Simulation summary

Q: What does DFT-PBE give for hexagonal ZnS (-0.5% biaxial strain in the (0001) plane)?
A: The cell volume per atom is 20.1 Å³/atom.
When unstrained ZnS (P63mc) is measured, the volume is 19.81 Å³/atom (diffraction).

Task: estimate the RPBE result for MgAl (space group R-3m).
Answer: density of electronic states g(E) within roughly 0.2 eV on either side of the Fermi level 0.406 states/eV per atom and average vF 11.92 10⁵ m/s

Q: What does DFT-r2SCAN give for MoBiCrSb3 (space group Pm) (+2.4% uniaxial strain along [100])?
A: The net spin moment is 0.80 μ_B/atom.

Task: estimate the B3LYP result for 4H diamond (C) (space group P63/mmc).
Answer: calculated Eg^dir 7.156 eV
In the lab, C (diamond, Fd-3m) shows a smallest direct gap of 7.5 eV (approximate).

Task: estimate the DFT-PBE result for W2MoSi6 (space group C222) (+2.4% biaxial strain in the (001) plane).
Answer: cell volume per atom 14.0 Å³/atom

Task: estimate the MACE-MPA-0 (machine-learned potential) result for B2 AlNi (space group Pm-3m) (+1.5% biaxial strain in the (001) plane).
Answer: strain energy Es 2.713 meV/atom and direction-averaged in-plane stress σip (positive for tension) 2.432 GPa

Q: What does DFT-PBEsol give for tetragonal BaO2 (space group I4/mmm) (+2% biaxial strain in the (110) plane)?
A: The calculated Eg^dir is 2.158 eV.

Task: estimate the DFT-PBE result for Ti2ZrHfO8 (space group Cm) (remark: doubtful: the cell may not be fully relaxed).
Answer: a-axis lattice constant 10.94 Å, cell parameter along the b axis 3.915 Å, lattice constant c 7.829 Å, D_calc 5.238 g/cm3, average nearest-neighbor distance 1.993 Å and conventional unit-cell parameter β 111.0 °